Computed values

Task: estimate the r2SCAN result for Zn3As2 (space group Cmmm).
Answer: volume 20.2 Å³/atom
Measurements on Zn3As2 (Pn-3m) find a volume of 19.61 Å³/atom (diffraction).

Q: What does r²SCAN+D4 with independent particles and HSE06's gap give for GeS (germanium monosulfide) (space group R-3m, No. 166)?
A: The spread of the onset of absorption between polarisations is 0.24 eV, the limiting solar efficiency of a film 500 nm thick is 9.3 %, the electronic permittivity by independent particles is 13.66 and the absorption coefficient at 589 nm is 24.34 per μm.
In experiments on GeS (Pnma), the electronic permittivity is 14.8 (along c).

Q: What does r2SCAN give for Li3Cu12Si4 (space group I-43d, No. 220)?
A: The density is 6.68 g/cm³, the energy above competing phases is 35 meV/atom, the cohesive energy is 3.83 eV/atom and the states at Fermi level is 0.23 per eV per atom.

Task: estimate the r2SCAN result for ReAl2Si (space group P42/mnm).
Answer: density 6.30 g/cm³, energy above competing phases 168 meV/atom and cohesive energy 5.08 eV/atom

Q: What does r2SCAN give for the (021) Sn2As3P surface (space group Cm, No. 8)?
A: The surface energy is 0.49 J/m2.

Task: estimate the Boltzmann equation in r²SCAN+U result for BaCu14O8 (space group Pban, No. 50).
Answer: share of the lattice thermal conductivity that is tunnelling between modes at 300 K by the Boltzmann equation in r2SCAN+U 29.81 %, ratio of the best direction's lattice thermal conductivity to the worst's at 300 K by the Boltzmann equation in r2SCAN+U 2.15, lattice thermal conductivity in its worst direction at 300 K by the Boltzmann equation in r2SCAN+U 0.65 W/(m K), mean width of the phonons, as a share of their frequency, at 300 K by the Boltzmann equation in r2SCAN+U 4.10 % and mean lattice thermal conductivity in r2SCAN+U at 300 K 1.11 W/(m K)

Task: estimate the r²SCAN+U+rVV10 result for the (110) La3CuO6 surface (space group P2/m, No. 10).
Answer: ionization energy 5.46 eV

Task: estimate the r2SCAN result for Cs5Co9CuAs10 (space group P-1, No. 2).
Answer: net magnetic moment 0.00 μB/atom

Q: What does r²SCAN, with independent particles give for Sc2TaC3 (space group Immm, No. 71)?
A: The film's extinction coefficient k at 193 nm is 1.94, the film's refractive index n at 193 nm is 2.09 and the thickness for an optical density of 3 at 193 nm is 54 nm.

Task: estimate the r2SCAN result for RhBi3 (space group Im-3, No. 204).
Answer: bulk modulus 78 GPa

Task: estimate the r2SCAN result for HfTiN2 (space group R-3m, No. 166).
Answer: density 9.95 g/cm³, energy above competing phases 41 meV/atom, cohesive energy 7.05 eV/atom and states at Fermi level 0.39 per eV per atom

Q: What does Boltzmann equation in r²SCAN+rVV10 give for MgCd4Se5 (space group I-4, No. 82)?
A: The share of the lattice thermal conductivity that is tunnelling between modes at 300 K by the Boltzmann equation in r2SCAN is 2.55 %, the ratio of the best direction's lattice thermal conductivity to the worst's at 300 K by the Boltzmann equation in r2SCAN is 1.19, the lattice thermal conductivity in its worst direction at 300 K by the Boltzmann equation in r2SCAN is 3.78 W/(m K), the mean width of the phonons, as a share of their frequency, at 300 K by the Boltzmann equation in r2SCAN is 2.10 % and the mean lattice thermal conductivity at 300 K by the Boltzmann equation in r2SCAN is 4.26 W/(m K).

Q: What does at 0 K, r²SCAN give for keatite (silica) (space group P43212, No. 96)?
A: The largest clamped Pockels coefficient r is 0.15 pm/V, the largest clamped n³r over the permittivity along the field is 0.11 pm/V and the clamped n³r in the best direction is 0.5 pm/V.

Task: estimate the HSE06 result for Ti3Sn7O20 (space group Cmmm, No. 65).
Answer: calculated least direct gap 3.70 eV

Task: estimate the HSE06 result for In4Ga3N7 (space group P31, No. 144).
Answer: calculated least direct gap 1.32 eV

Q: What does r2SCAN give for Be2GeO4 (space group R-3)?
A: The net magnetic moment is 0.00 μB/atom.

Task: estimate the r2SCAN result for Zn2NF (space group Pna21).
Answer: largest coupling of a longitudinal thickness vibration 6.1 %, largest longitudinal piezoelectric strain coefficient 5.7 pC/N, largest longitudinal piezoelectric stress coefficient 0.47 C/m², largest transverse coefficient e31,f of a clamped film 0.30 C/m², largest longitudinal piezoelectric voltage coefficient 97.3 mV m/N and largest harvesting figure e31,f²/ε 1.5 GPa

Q: What does r2SCAN give for the (100) chalcopyrite NaPN2 surface?
A: The surface energy is 1.76 J/m2.

Task: estimate the HSE06 result for LiLa3Ti2O9 (space group P21/c, No. 14).
Answer: volume 12.2 Å³/atom

Task: estimate the G0W0 with spin-orbit coupling result for SrBr2 (space group P4/n).
Answer: calculated band gap 6.80 eV

Q: What does r2SCAN give for KSbP2S6 (space group P1)?
A: The density is 2.49 g/cm³, the energy above competing phases is 47 meV/atom and the cohesive energy is 3.32 eV/atom.

Task: estimate the r2SCAN result for the (103) ScTi2N3 surface (space group Immm, No. 71).
Answer: work function 2.46 eV

Q: What does r2SCAN give for Ta2Ir2InSb (space group I-42d)?
A: The calculated band gap is 0.96 eV.

Q: What does r²SCANh, of the electrons alone, at long wavelengths give for baddeleyite-type TiO2 (space group P21/c)?
A: The birefringence is 0.121 and the refractive index is 2.524.
Experimentally, TiO2 (phase not stated) has a refractive index of 2.7 (at 632 nm, 298 K). Experimentally, TiO2 (rutile, P42/mnm) has a size of the birefringence of 0.2869 (at 589 nm, 298 K).